First-principles data

Task: estimate the r²SCANh result for Zn8CrTi7N16 in P1, no. 1.
Answer: ρ_calc 4.97 g/cm³ and E_compound − E_competing phases 21 meV per atom

Task: estimate the r²SCAN result for monoclinic InTaO4.
Answer: cell volume per atom 12.1 A^3/atom
Measurements on it find a volume of 11.98 Å³/atom (diffraction).

Q: What does r²SCAN give for the (110) surface of Ta4NiB in P4/nbm (no spin)?
A: The E_surf is 3.18 J m-2.

Q: What does r²SCAN give for LaNiSb2 in P4/nmm, no. 129?
A: The ΔEf is -0.85 eV atom⁻¹.

Task: estimate the HSE result for Bi3SbTe6 in P21/m, no. 11.
Answer: theoretical smallest valence-to-conduction band separation at the same k-point 1.01 eV

Q: What does r²SCAN give for ordered Cd0.75Zn0.25S in Pmn21, no. 31?
A: The ΔEf is -0.85 eV atom⁻¹.

Task: estimate the HSEsol result for Sr7MgTi12O32 in Cm.
Answer: cell volume per atom 12.7 A^3/atom

Task: estimate the the study of doping limits (r²SCAN+rVV10, against HSE06's band edges) result for CdAl4As4Se in R3m.
Answer: n-type Fermi-level limit below EC 0.492 eV and p-type pinning level E_pin − E_VBM 0.51 eV

Task: estimate the r²SCAN, against HSE06's band edges result for substitutional Sc on the Zr site in ferroelectric orthorhombic ZrO2.
Answer: donor transition level below the conduction band minimum 4.56 eV, acceptor energy level EA measured from the top of the valence band 0.94 eV and ionization energy of the deepest defect level, measured from the nearer band edge 0.94 eV

Task: estimate the r²SCAN result for Mn5Al in Cmmm.
Answer: elastic shear modulus 64 GPa and elastic modulus (E) 149 GPa

Task: estimate the r²SCAN result for UTcIr2 in P4/mmm, no. 123.
Answer: elastic shear modulus 133 GPa and elastic modulus (E) 344 GPa

Task: estimate the r²SCAN result for interstitial C in Ti4GeN2 in Cmcm.
Answer: single-atom carbon binding energy in the host -1.83 eV, relaxation volume Ω_rel of an interstitial carbon atom 6.9 Å³ and change in total magnetic moment of the cell on adding one C atom 0.00 Bohr magnetons

Task: estimate the r²SCAN result for fluorite-type AuAl2.
Answer: Fermi velocity (RMS average) 11.93 10⁵ m/s, ωp,a 7.77 eV, b-axis plasma frequency 7.77 eV and plasma frequency along the c axis 7.77 eV

Q: What does r²SCAN give for the (113) facet of La2ZnO4 in P42/ncm, no. 138?
A: The E_surf is 0.93 J m-2.

Task: estimate the derived from HSE06, and from the study of doping limits (r²SCAN, against HSE06's band edges) result for BaIn2Te4 in Cccm, no. 66.
Answer: separation of the n-type and p-type Fermi-level pinning energies 1.78 eV

Task: estimate the r²SCAN+rVV10 result for Ni2GeSi in P21/m.
Answer: ρ_calc 7.25 g/cm³, E_compound − E_competing phases 22 meV per atom, crystal binding energy relative to isolated atoms 5.05 eV atom⁻¹ and D(EF) 0.27 per eV per atom

Task: estimate the r²SCAN result for Ti2NiAl3 in P63/mmc, no. 194.
Answer: ρ_calc 4.40 g/cm³, E_compound − E_competing phases -1 meV per atom, crystal binding energy relative to isolated atoms 4.68 eV atom⁻¹ and D(EF) 0.55 per eV per atom

Q: What does HSE06's gap, shifted by Allen-Heine-Cardona theory (r²SCAN) and a learned potential's expansion (of a structure that only it relaxed) give for Li2SrSe2 in P-3m1, no. 164?
A: The band gap at 300 K using r2SCAN phonons is 3.57 eV.

Task: estimate the r²SCAN result for the (111) facet of DyPaO4 in I41/amd, no. 141.
Answer: E_surf 1.15 J m-2

Q: What does r²SCAN, without spin-orbit coupling, over all directions give for half-Heusler ScPtSb?
A: The conduction-band effective mass is 1.08 mₑ.

Q: What does the study of a defect (r²SCAN, against HSE06's band edges) give for substitutional Sn on the Hf site in MgHfN2 in I41/amd, no. 141?
A: The defect formation energy E_f (EF at midgap, most favorable chemical potentials) is 1.74 eV.

Q: What does vdW-DF3-opt2 give for the (0001) facet of HfTe2 in P-3m1, no. 164?
A: The E_surf is 0.20 J m-2.

Task: estimate the r²SCAN result for Ta8Pd40Au16B in Pmmm, no. 47 (no spin).
Answer: cell volume per atom 15.7 A^3/atom

Q: What does r²SCAN+rVV10 give for the (001) facet of LaZn4 in I4/mmm, no. 139?
A: The E_surf is 1.37 J m-2.